We ran r2SCAN+U+rVV10 on FeIrBr6 in P-31c and found that its electron mass (in the ab plane) is 19 m_e. We ran DFT-r2SCAN on Pd4Ag3Bi2 in P-3m1 and found that its mean Bader charge (Pd) is -0.29 e, its mean Bader charge (Ag) is 0.06 e and its mean Bader charge (Bi) is 0.49 e. We ran DFT-r2SCAN on SnZnCd2F8 in Cmmm and found that its electron density of states mass is 1.5 m_e, its effective density of conduction states at 300 K is 4.8e+19 per cm³, its distance to the next conduction band is 1.39 eV, its hole mass is 1.9 m_e, its hole density of states mass is 5.0 m_e and its effective density of valence states at 300 K is 2.8e+20 per cm³. We ran DFT-r2SCAN on ZnMo in P2_1/m and found that its absorption of a small sphere in water (400 to 700 nm) is 9.9 μm²/μm³ and its absorption of a small sphere in water (700 to 1350 nm) is 4.4 μm²/μm³. When Ga3Pd2Sc3 in P-62m is calculated with DFT-r2SCAN, the electrons per atom (filled shells, Ga 4p) is 2.4 and the band centre from the Fermi level (filled shells, Ga 4p) is -2.62 eV. We ran DFT-r2SCAN on Cu5O2(SeO3)2Cl2 in P21/c and found that its volume is 13.7 Å³/atom. In the lab, Cu5O2(SeO3)2Cl2 (P21/c) shows a volume of 13.49 Å³/atom (diffraction). We ran r2SCAN+U+rVV10 on CrNaK2Cl6 in Fm-3m and found that its mean spins with what they induce (Cr) is 3 μB. When ordered Mg0.5Zn0.5S in P-4m2 is calculated with DFT-r2SCAN, the quadrupole coupling size (Zn) is 2.42 MHz, the highest NQR line (Zn) is 0.727 MHz, the field gradient Vzz (S) is -4.41 ×10²¹ V/m², the field gradient's asymmetry (S) is 0.97, the quadrupole coupling size (S) is 7.40 MHz and the highest NQR line (S) is 4.24 MHz. When lanthanum(III) fluoride in P6_3/mmc is calculated with DFT-r2SCAN, the mean Bader charge (La) is 2.41 e and the mean Bader charge (F) is -0.80 e. When In5Zn2Ti4 in P2/m is calculated with DFT-r2SCAN, the electrons per atom (filled shells, Ti 3d) is 3.0, the band centre from the Fermi level (filled shells, Ti 3d) is -1.33 eV, the electrons per atom (filled shells, Zn 3d) is 9.9, the band centre from the Fermi level (filled shells, Zn 3d) is -7.52 eV, the electrons per atom (filled shells, In 5s) is 1.1 and the band centre from the Fermi level (filled shells, In 5s) is -6.08 eV. We ran DFT-r2SCAN on InCuHf4 in P4/mmm and found that its resistivity times mean free path along worst axis is 28.4 ×10⁻¹⁶ Ω m². We ran DFT-r2SCAN on Al2Pd9Sc in P4/mmm and found that its volume is 14.9 Å³/atom.